Simulation summary

crystal	space group	case	measured	functional	remark	elastic Debye temperature θD [K]
Pb2LaBiO6	C2/m	on the lattice of Ba2LaBiO6	-	DFT-PBEsol	-	237.4
Zr2O	P-3m1	-	-	vdW-DF-cx	-	477.5
PdCo2RhO6	R3, rhombohedral	R3 order with 50% unlike pairs	-	CHGNet 0.3.0 (machine-learned potential)	-	379.0
KTaO2	R3m, rhombohedral	-	-	DFT-PBEsol	-	480.7
tetragonal AgGaS2	-	-	Debye temperature 255 K (T → 0 K)	DFT (LDA)	-	251.3
TlInCdGeTe4	I222, orthorhombic	on the lattice of TlInCdGeSe4	-	DFT-PBEsol	-	190.7
LiBi4Sb3O14	C2/c, monoclinic	-	-	DFT-PBEsol	-	399.8
MgSiN2	Cm, monoclinic	-	MgSiN2 (Pna21): Debye temperature 900 K (polycrystal, from elastic constants)	DFT-PBEsol	-	830.4
SrZrTeO6	P312	-	-	N12	-	396.7
CdHfN2	P3m1	-	-	vdW-DF-C09	-	299.3
MgHf3Ir2NiIn2	Amm2	-	-	DFT-PBEsol	-	272.1
SrSb4	P21/c, monoclinic	-	-	DFT-r2SCAN	-	135.7
HfPtAu7	Imm2, orthorhombic	-	-	DFT-PBEsol	-	150.1
WOs2Ni	P4/mmm	-	-	DFT-PBEsol	-	434.3
Ca3BeN2O	P4/mmm, tetragonal	-	-	DFT-r2SCAN	-	575.6
NpIn3	Pm-3m, cubic	-	-	DFT-PBEsol	-	246.5
Tl3MnCl5	I4/mcm	-	-	HISS	-	131.1
Ba5Sb2OSe	P4/mmm, tetragonal	-	-	DFT-PBEsol	-	202.2
Pd2AuIn	P4/mmm, tetragonal	-	-	DFT-r2SCAN	-	272.7
ZnAlPSe	R3m, rhombohedral	-	-	optPBE-vdW	-	367.8
Li7Al	P-1	-	-	DFT (LDA)	-	492.1
ordered Mg0.5Cd0.25Hg0.25Se	I-42m, tetragonal	-	-	DFT-r2SCAN	-	196.4
ScAuSn	P-6m2, hexagonal	-	-	PET-MAD-S 1.6 (machine-learned potential)	-	219.3
Ir2PtPd	P4/mmm, tetragonal	-	-	rVV10	-	332.1
MoIrNi	P21/m	-	-	DFT-r2SCAN	-	407.9
K2LiP	Cmcm, orthorhombic	-	-	DFT-r2SCAN	-	271.4
Fe3GaAl2	P4/mmm, tetragonal	-	-	DFT (LDA)	-	586.7
Ca2Ir2Al7Cd	P2/m, monoclinic	-	-	DFT-PBEsol	-	345.5
ScCoBC	Pmc21, orthorhombic	-	-	MACE-MPA-0 (machine-learned potential)	-	634.1
La4SbP2Te	P2/m, monoclinic	-	-	DFT-PBEsol	-	269.3
Na3ClI2	Imm2	-	-	DFT-PBEsol	-	76.16
Cs2MnCl4	I4/mmm, tetragonal	-	-	HISS	not the ground state	170.9